DFT results

TiZrSi2 (Pmc21) / PET-OMat-S (machine-learned potential) / atomic volume 16.5 Å³ per atom
ZnMgO2 (P-6m2), +3% (10-10) biaxial strain / PET-OMat-S+D3(BJ) (machine-learned potential) / atomic volume 11.6 Å³ per atom
AlB2P3 (P3m1), under 2.5 GPa pressure / r²SCAN / atomic volume 14.1 Å³ per atom
SnCdCu2S2Se2 (C2) / DFT-LDA / atomic volume 21.7 Å³ per atom
SrSiO3 (P212121) / rigid-ion Morse (force field) / atomic volume 14.9 Å³ per atom; vs lab value: SrSiO3 (C2/c): volume = 14.92 Å³/atom (293 K, diffraction)
NaInSe2 (P-6m2) / r²SCAN / atomic volume 25.8 Å³ per atom; vs lab value: NaInSe2 (R-3m): volume = 23.79 Å³/atom (diffraction)
GaInBSb3 (Imm2) / r²SCAN / atomic volume 26.9 Å³ per atom
FeSr2O2F2 (I4/mmm) / GGA-PBEsol / atomic volume 14.1 Å³ per atom